DFT results

BiNa₆Sb (P6̄m2, #187), -1% uniaxial strain along [0001] / DFT (PBEsol) / E_strained − E_unstrained 0.605 meV/atom / stress along the uniaxial loading direction (positive for tension) -0.469 GPa
Ge₃Si₄Sn₅ (P3m1, #156), -3% uniaxial strain along [1-100] / DFT (PBEsol) / unit-cell parameter a 4.101 Å / c 20.98 Å / mass density 4.905 g/cm^3 / mean distance to the closest neighbouring atom 2.504 Å / minimum distance from Ge to its nearest neighbors 2.429 Å / largest Ge–ligand distance in the first coordination shell 2.646 Å
As4Se3S3, sheet, -1% uniaxial strain along a shortest lattice vector / DFT (PBE) (remark: doubtful) / unit-cell parameter a 4.488 Å
Ga₈S₂Se₃Te₃ (P3m1, #156) / PBE+D3(BJ) / E_form -0.47 eV atom⁻¹
Li₂Mg₂NP (R3m, #160) / SevenNet-0 (machine-learned potential) / E_form -0.61 eV atom⁻¹
In4Te3 (R-3m) / DFT (PBE) / V/N 32.0 Å³ per atom [measured: In4Te3 (Pnnm): volume 31.62 Å³/atom (diffraction)]
CrMnTe2 (Pnnm) / DFT-LDA / V/N 18.9 Å³ per atom
ZrSi (Cmmm), on the lattice of TiSi / rSCAN / DOS near EF (about ±0.2 eV) 0.318 states/eV per atom
AlCoRh (P3m1, #156) / SevenNet-0 (machine-learned potential) / E_form -0.21 eV atom⁻¹
In2TeSe, sheet / PW91 / lowest ω_opt(Γ) (< 0 if imaginary) 32.95 cm^-1
CdS (P6₃mc, #186) / WC / calculated minimum direct energy gap 0.945 eV [measured: CdS (sphalerite, F-43m): band gap 2.42 eV (298 K)]
Ca4PNbS8 (C2/m) / PET-MAD-S 1.6 (machine-learned potential) / lowest ω_opt(Γ) (< 0 if imaginary) -267.4 cm^-1
N₂SrZn₂ (P2/m, #10), -0.8% uniaxial strain along [100] / DFT (PBEsol) / DOS near EF (about ±0.2 eV) 0.209 states/eV per atom / E_strained − E_unstrained 0.317 meV/atom / stress along the uniaxial loading direction (positive for tension) -0.763 GPa
rutile (O₂Ti), -3% biaxial strain in the (100) plane / optB86b-vdW / calculated minimum direct energy gap 2.105 eV [measured: unstrained O2Ti (rutile, P42/mnm): smallest direct gap 3.2 eV]
wurtzite GaP, +1.5% biaxial strain in the (0001) plane / PBE+D3 / calculated minimum direct energy gap 1.075 eV [measured: GaP (wurtzite, P63mc): band gap 2.13 eV (nanostructure, 4 K)]
S₅SeW₃ (Cm, #8) / PBE+D3(BJ) / V/N 17.8 Å³ per atom
Fe₂MnNi₉ (P3̄m1, #164), +1.5% biaxial strain in the (0001) plane, other dimensions held / DFT (PBEsol) / DOS near EF (about ±0.4 eV) 0.849 states/eV per atom / DOS spin polarization near EF -37.86 % / maximum local spin moment 3.239 μB / E_strained − E_unstrained 7.581 meV/atom / mean biaxial stress (tension positive) 7.192 GPa
1T-NbSe₂ (P3̄m1, #164), -3% biaxial strain in the (0001) plane / rev-vdW-DF2 / DOS near EF (about ±0.2 eV) 0.544 states/eV per atom / mean Fermi velocity ⟨vF⟩ 5.253 10⁵ m/s / E_strained − E_unstrained 19.88 meV/atom / mean biaxial stress (tension positive) -5.191 GPa
OPb, two-dimensional crystal, on the lattice of SnO / DFT (PBE) / VBM depth below vacuum 4.83 eV
C₂GaV (P3m1, #156), +1% biaxial strain in the (0001) plane / DFT (PBE) / strain perpendicular to the (0001) plane -0.847 %
GaMn₆O₈ (R3̄m, #166) / DFT (r2SCAN) / maximum local spin moment 4.390 μB
low quartz (O₂Si), +1.6% biaxial strain in the (0001) plane / PBE0@PBE / calculated energy gap 8.20 eV [measured: unstrained O2Si (quartz, P3121): band gap 9.0 eV (approximate)]
Cs4FeGe2O7 (P-1) / PBE+U / calculated lowest unoccupied minus highest occupied band energy on the Brillouin-zone sampling grid (can exceed the band gap, 0 if smaller than 0.1 eV) 2.17 eV
Cd₅Ge₃O₈ (Cm, #8) / DFT-LDA (remark: doubtful: it includes the strain energy of another functional's geometry) / E_form -1.07 eV atom⁻¹